DFT results

hybrid DFT (HSE06) gives the (0 1 0) surface of CdBeSe₂ (Pmc2₁, no. 26) (d_slab = 13.9 Å) a calculated bandgap of 2.66 eV.
hybrid DFT (HSE06) gives the (1 1 0) surface of Cu₇Ag (P4/mmm, no. 123) (d_slab = 5.5 Å) a calculated bandgap of 0.00 eV.
HISS+SOC gives KGeNO (Pca2₁, no. 29) a calculated bandgap of 5.39 eV.
MS0 predicts that the (0 0 1) surface of MgSi₂O₅ (Cmcm, no. 63) (d_slab = 14.4 Å) has a calculated bandgap of 4.08 eV.
hybrid DFT (HSE06) predicts that Li₂RbF₃ (I4/mmm, no. 139) has a calculated bandgap of 9.29 eV.
r2SCAN+rVV10 gives the (1 0 1) surface of ZnTi (P4/mmm, no. 123) (d_slab = 9.0 Å) a calculated bandgap of 0.00 eV.
HSE06+D3 gives an isolated sheet of CaS₂C₂O₆F₆ (R3̄, no. 148) (2L) a calculated bandgap of 8.52 eV.
hybrid DFT (HSE06) gives the (10-10) surface of NiSn3 (P63/m) (12.2 Å film) a calculated bandgap of 0.00 eV.
Experimentally, bulk NbS2 (P63/mmc) has a band gap of 0 eV (a metal, no gap). HSEsol gives an isolated sheet of NbS₂ (P6̄m2, no. 187) (2L) a calculated bandgap of 0.00 eV.
hybrid DFT (HSE06) predicts that the (1 0 0) surface of PtZr₂Ge₂ (P4/mbm, no. 127) (d_slab = 6.5 Å) has a calculated bandgap of 0.54 eV.
HISS predicts that GaAgAu₄ (P2/m, no. 10) has a calculated bandgap of 0.00 eV.
optB86b-vdW gives IrKS₂ (R3̄m, no. 166) a calculated bandgap of 1.17 eV.
DFT (r2SCAN) predicts that InAuAg₂ (Imm2, no. 44) has a calculated bandgap of 0.00 eV.
DFT (r2SCAN) gives ZnPtHfMg (F4̄3m, no. 216) a calculated bandgap of 0.00 eV.
DFT (PBEsol) predicts that the (112̄0) surface of Tl₂YNaCl₆ (R3̄, no. 148) (d_slab = 3.8 Å) has a calculated bandgap of 2.83 eV.
CAM-B3LYP gives Mg₅S₃TeSe (Imm2, no. 44) a calculated bandgap of 4.54 eV.